PBEsol run on RuPdSb [F4̄3m, No. 216] finished: density of states within about 0.2 eV of the Fermi level = 0.554 states/eV per atom, mean Fermi velocity = 5.408 10⁵ m/s, shear modulus (Hill average) = 53.84 GPa, Young's modulus (Hill average) = 145.9 GPa, elastic constant C11 = 236.0 GPa, elastic constant C12 = 132.9 GPa
OFR2 run on YFeSi [Pnma, No. 62] (remark: doubtful: it includes the strain energy of another functional's geometry) finished: formation energy = -0.53 eV per atom
LDA run on Pd₃Ir [P6₃/mmc, No. 194], lattice fixed to that of Pd₃Co finished: calculated band gap = 0.00 eV
BEEF-vdW run on PdCo₄ [I4/m, No. 87] finished: calculated band gap = 0.00 eV
PBEsol run on K₂HgTiSe₄ [I4̄2m, No. 121] finished: static dielectric constant = 11.1
MACE-MPA-0 (machine-learned potential) run on LuIn₂ [P6/mmm, No. 191] finished: formation energy = -0.32 eV per atom
r²SCAN+rVV10 run on ZnSiS [P3m1, No. 156] finished: formation energy = 0.00 eV per atom
HSE06+D3 run on C6FI2N3O6 [C2], +1% uniaxial strain along [001] finished: volume = 17.1 Å³ per atom
rVV10 run on Fe [Fm-3m], +2.4% shear strain between [001] and [110] finished: magnetic moment = 0.89 μB per atom; vs measured: unstrained Fe (bcc α): saturation moment per atom 2.2 μB
PBEsol run on Al3SbO7 [R3m], on the lattice of Al3PO7 finished: calculated smallest direct gap = 1.754 eV
PBEsol run on LaAg₃O₄ [Pm3̄n, No. 223] finished: Poisson's ratio (Hill average) = 0.410, longitudinal speed of sound in a polycrystal = 4.779 km/s, transverse speed of sound in a polycrystal = 1.870 km/s, elastic Debye temperature = 262.1 K
PBEsol run on VPd₃ [P6₃/mmc, No. 194] finished: volume = 14.1 Å³ per atom; vs measured: VPd3 (I4/mmm): volume 14.34 Å³/atom (diffraction)
LDA run on K₂MoBr₅I [I4mm, No. 107] finished: calculated band gap = 0.00 eV
LDA run on 6R-tantalum(IV) selenide [R3m, No. 160], under an applied pressure of 4.5 GPa finished: density of states within about 0.2 eV of the Fermi level = 0.509 states/eV per atom
HSEsol run on ordered PbS₀.₅Te₀.₅ [C2/m, No. 12] finished: calculated smallest direct gap = 0.982 eV
PET-MAD-S 1.6+D3(BJ) (machine-learned potential) run on C₂₇H₂₂N₂O [P1̄, No. 2] finished: volume = 9.0 Å³ per atom; vs measured: volume 9.21 Å³/atom (110 K, diffraction)